Computed values

half-Heusler SnPdZr
functional: r²SCAN+rVV10
calculated Kane energy of the transition across the least direct gap: 1.60 eV

L10 MnRh [P4/mmm]
functional: r2SCAN meta-GGA
density: 9.37 g/cm³
energy above competing phases: -92 meV/atom
cohesive energy: 4.74 eV/atom
states at Fermi level: 0.67 per eV per atom

wurtzite InN [P63mc], (10-10) surface
functional: r2SCAN meta-GGA
ionization potential: 5.23 eV

Pd₃SrO₆ [Cmmm, orthorhombic]
functional: r²SCANh
magnetic moment: 0.00 μB/atom

Al₆Cr [Cmcm, orthorhombic]
functional: r2SCAN meta-GGA
formation energy: -0.04 eV/atom

Al₉CrO₁₈B₂ [P1, triclinic]
functional: r²SCAN+U
remark: the magnetic order is undecided
largest atomic moment: 2.40 μB
magnetisation: 0.11 T
lead of parallel spins over the best other order: 0.0 meV per magnetic atom

BeGeN2 [Pna21]
functional: HSE06 hybrid DFT
calculated least direct gap: 5.03 eV
lab value: BeGeN2 (Pmc21): band gap 4.9 eV (powder, diffuse reflectance)

Tl₂CoLa₆ [Amm2, orthorhombic]
functional: r²SCAN+rVV10
formation energy: -0.27 eV/atom